Computed values

| formula | space group | system | functional | remark | result | expt. |
|---|---|---|---|---|---|---|
| monoclinic Cu4Tl3NaTe2O12 | C2/m | point defect Zn_{Tl} (site 2 of 2), 1 in 6 | DFT (PBEsol) | not the ground state; doubtful | computed largest energy gap near the Fermi level 0.285 eV | - |
| monoclinic Cr2Si2O7 | C2/m | - | hybrid DFT (HSE06) | not the ground state | computed largest energy gap near the Fermi level 4.072 eV; computed HOMO-LUMO gap 4.072 eV; largest atomic spin magnetic moment 2.883 Bohr magnetons | - |
| Al5B20CN24 | P1 | - | B3PW91 | - | computed largest energy gap near the Fermi level 2.912 eV; computed HOMO-LUMO gap 1.853 eV; largest atomic spin magnetic moment 0.324 Bohr magnetons | - |
| GaAl3N4 | Cc | Zn substituting for Ga, 1 in 4 | hybrid DFT (HSE06) | - | computed largest energy gap near the Fermi level 3.196 eV; computed HOMO-LUMO gap 0.000 eV; cell spin magnetic moment 1 Bohr magnetons; largest atomic spin magnetic moment 0.360 Bohr magnetons | Al0.75Ga0.25N (alloy, wurtzite, P63mc): band gap = 5.25 eV (film, 300 K, deep-UV photoluminescence) |
| In2GaN3 | C2221 | neutral N vacancy (next to 2 Ga and 2 In), 24-atom cell | AK13 | - | computed largest energy gap near the Fermi level 1.453 eV; computed HOMO-LUMO gap 0.000 eV | - |
| Cd3Zn4Te7 | P1 | Bi substituting for Te (site 3 of 7), 1 in 14 | DFT (r2SCAN) | - | computed largest energy gap near the Fermi level 0.929 eV; computed HOMO-LUMO gap 0.000 eV | - |
| trigonal barium strontium titanium oxide BaSr2Ti3O9 | P-3m1 | - | hybrid DFT (HSE06) | - | computed largest energy gap near the Fermi level 3.267 eV; computed HOMO-LUMO gap 3.267 eV | - |
| monoclinic Al2Ge2O7 | P21/m | point defect Si_{Ge} (site 1 of 2), 1 in 8 | DFT-LDA | - | computed largest energy gap near the Fermi level 3.198 eV; computed HOMO-LUMO gap 3.198 eV | - |
| monoclinic titanium sulfide TiS3 | P21/m | - | rVV10 | - | computed largest energy gap near the Fermi level 0.319 eV; computed HOMO-LUMO gap 0.319 eV | band gap = 1.3 eV |
| monoclinic ZnMgSiO4 | Cm | neutral point defect V_{Si} (site 2 of 2), 28-atom cell | DFT (PBEsol) | - | computed largest energy gap near the Fermi level 1.909 eV; computed HOMO-LUMO gap 0.059 eV | - |
| orthorhombic Cd3S2Se | Immm | - | sX-LDA | - | computed largest energy gap near the Fermi level 0.491 eV; computed HOMO-LUMO gap 0.491 eV | - |
| monoclinic cadmium zinc selenide CdZnSe2 | C2 | - | hybrid DFT (HSE06) | - | computed largest energy gap near the Fermi level 1.863 eV; computed HOMO-LUMO gap 1.863 eV | CdZnSe2 (alloy, F-43m): band gap = 2.1 eV (experimental value quoted from Adachi's 2009 compilation) |
| Tl6SBr4 | P4/mnc | Pb substituting for Tl (site 1 of 2), 1 in 24 | HISS | - | computed largest energy gap near the Fermi level 2.219 eV; largest atomic spin magnetic moment 0.060 Bohr magnetons | - |
| trigonal calcium zinc oxide CaZn7O8 | P3m1 | point defect Hg_{Zn} (site 3 of 3), 14.3% Hg | hybrid DFT (HSE06) | - | computed largest energy gap near the Fermi level 1.821 eV; computed HOMO-LUMO gap 1.821 eV | - |
| CuInTe2 | I-42d | Al substituting for In, 1 in 8 | hybrid DFT (HSE06) | - | computed largest energy gap near the Fermi level 1.169 eV; computed HOMO-LUMO gap 1.169 eV | undoped CuInTe2 (I-42d): band gap = 0.93 eV (polycrystal, 295 K, diffuse reflectance) |
| tetragonal cobalt chromium oxide CoCr2O4 | I41/amd | - | r2SCANh | - | computed largest energy gap near the Fermi level 3.014 eV; computed HOMO-LUMO gap 3.014 eV; largest atomic spin magnetic moment 2.873 Bohr magnetons | CoCr2O4 (Fd-3m): band gap = 2.5 eV (single crystal, 10 K, optical conductivity onset from reflectivity) |